Within PBEsol, Mg2Si (Fm-3m) is found to have an atomic volume of 21.1 Å3/atom. Experimentally, it has a volume of 21.34 Å³/atom (diffraction).